Simulation summary

With DFT-r2SCAN, we obtain for the (10-10) surface of MgZnSSe [P63mc] (6.9 Å film) an IP of 6.28 eV.

With vdW-DF2, we obtain for tetragonal Ba1 Ga1 Ir2 Sn1 [P4/nmm] an average DOS within approximately ±0.4 eV of the Fermi level of 0.470 states/eV per atom.

With DFT-r2SCAN, we obtain for an Ir dopant on an Al site (IrAl) in hexagonal aluminum diboride [P6/mmm] (1 of 24 replaced) an average DOS within approximately ±0.4 eV of the Fermi level of 0.133 states/eV per atom.

With DFT-r2SCAN, we obtain for the (010) monoclinic Ag1 Ga1 Se3 Zn1 surface [Cm] (10.0 Å thin film) an electron affinity χ of 4.03 eV.

Calculations on orthorhombic As1 Bi1 Nb2 Sc2 [Cmcm] with r2SCAN+rVV10 yield an average DOS within approximately ±0.4 eV of the Fermi level of 0.658 states/eV per atom.

Calculations on the (100) tetragonal O6 Sc1 Ta1 Zr1 surface [P4₂nm] (9.6 Å thin film) with DFT-PBEsol yield an IP of 7.73 eV.

With DFT-r2SCAN, we obtain for the (110) cubic Ag1 Au1 Mg2 surface [Fm-3m] (11.5 Å thin film) an E_vac − EF of 4.08 eV.

Calculations on the neutral Au vacancy (VAu) (site 2 of 4) in triclinic Ag4 Au7 Pd1 [P-1] (24-atom supercell) with DFT (LDA) yield an average DOS within approximately ±0.4 eV of the Fermi level of 0.291 states/eV per atom.

With rev-vdW-DF2, we obtain for an atomically thin sheet of monoclinic Hf2 Ta1 Te6 [C2/m] (1 monolayer) an E_f of -0.53 eV/atom.

Calculations on cubic Co1 Pt3 [Pm-3m] with DFT-r2SCAN (remark: doubtful) yield an average DOS within approximately ±0.2 eV of the Fermi level of 0.770 states/eV per atom, an average Fermi velocity of 4.235 10⁵ m/s and a spin polarization near the Fermi level of -12.76 %.

With DFT (LDA), we obtain for trigonal Ga1 In1 La6 Mn2 S14 [P3] (remark: not the ground state) a maximum site-projected spin moment of 4.548 μB.

Calculations on BaSrMg12Zn8 [P-6m2] with BEEF-vdW yield a volume per atom of 22.4 Å³ per atom.

Calculations on orthorhombic Cd1 Sb1 Tl1 [Pnma] with r2SCAN+SOC yield a volume per atom of 29.2 Å³ per atom. Experiment gives Cd1 Sb1 Tl1 (Pnma) a volume of 28.34 Å³/atom (diffraction).

With DFT-PBEsol, we obtain for the (001) surface of MnP-type NiSi [Pnma] (8.3 Å film) an average DOS within approximately ±0.2 eV of the Fermi level of 0.452 states/eV per atom.

With r2SCAN+SOC, we obtain for the (100) tetragonal P1 Si1 Ta1 surface [P4/nmm] (6.8 Å thin film) an E_vac − EF of 4.66 eV.

With DFT-HSE06, we obtain for Pb7S5Se2 [P-1] a cell parameter a of 4.262 Å, a unit cell dimension b of 9.526 Å, a c-axis length of 10.44 Å, a volumetric mass density of 7.668 g/cm3, a mean distance to the closest neighbouring atom of 2.995 Å and a minimum nearest-neighbour distance of 2.975 Å.

Calculations on an Ir dopant on an Al site (IrAl) (next to 9 Al and 3 Mn) in rhombohedral Mn₅Al₈ (1 of 16 replaced) with r2SCAN+rVV10 (remark: doubtful) yield a ΔE_sub of -2.78 eV.

With DFT-PBEsol, we obtain for monoclinic Cl2 F1 Rb1 [Cm] (remark: doubtful) a hole eff. mass (directional harmonic avg.) of 4.198 m0.

With DFT-r2SCAN, we obtain for a S dopant on a P site (SP) in cubic palladium triphosphide [Im-3] (1 of 24 replaced) a ΔE_sub of 0.47 eV.

Calculations on a (10-10) film of Co2Ni2Cu (about 8 Å thick (on the ordered crystal's own axes), with Pd for the outermost Ni) with DFT-PBEsol yield a magnetic moment per atom of 0.89 μ_B/atom.

Calculations on the (010) surface of CaSn2Te3 [Immm] (9.4 Å film) with r2SCAN+SOC (remark: doubtful: it includes the strain energy of another functional's geometry) yield a surface energy per unit area of 0.30 J/m2.

With r2SCAN+SOC, we obtain for the (010) orthorhombic Nb1 Ta1 W6 surface [Imm2] (4.5 Å thin film) (remark: doubtful: it includes the strain energy of another functional's geometry) a surface energy per unit area of 3.25 J/m2.

Calculations on an atomically thin sheet of monoclinic Br6 Ca2 Hg1 [C2/m] (4-layer-thick film) with r2SCAN+D3(BJ)-ATM (remark: doubtful) yield a hole eff. mass (directional harmonic avg.) of 0.979 m0.

Calculations on a film with its surfaces parallel to the (001) planes of Bi1 Mg4 Pd1 (~10 Å thick, indexed on the ordered crystal's axes, outermost Mg replaced by Zn) with DFT-HSE06 yield a theoretical band gap Eg of 0.00 eV.